DFT (PBE) gives Pt3Pb2TeS (space group R3m) a D(E) averaged from about 0.4 eV below to about 0.4 eV above E_F of 0.300 states/eV per atom.
HSE06@PBE predicts that a sheet of PbCl2 (two layers, parallel, Cl over Cl) has a computed E_g of 4.0 eV.
DFT (PBE) gives Co2CuMgN (space group #123) (superlattice with a 2 + 2 repeat) a computed E_g of 0.0 eV.
DFT (PBE) gives fcc elemental lithium a volume of 20 A^3/atom. In the lab, it shows a volume of 21.35 Å³/atom (diffraction).